First-principles data

Formula	Symmetry	System	Functional	Volume [Å³ per atom]	experimental value
2H-WSe<sub>2</sub>	-	-2% biaxial strain in the (0001) plane	PBE+D3(BJ)	19.2	unstrained WSe2 (P63/mmc): volume = 20.26 Å³/atom (diffraction)
GaP (gallium phosphide)	-	-1% uniaxial strain along [110]	PBEsol	20.0	unstrained GaP (F-43m): volume = 20.24 Å³/atom (diffraction)
tetragonal InTaO<sub>4</sub> (indium tantalum oxide)	P-4m2	-	PBE	11.6	InTaO4 (P2/c): volume = 11.98 Å³/atom (diffraction)
GaSc3O6	R-3	-	SevenNet-l3i5 (machine-learned potential)	12.0	-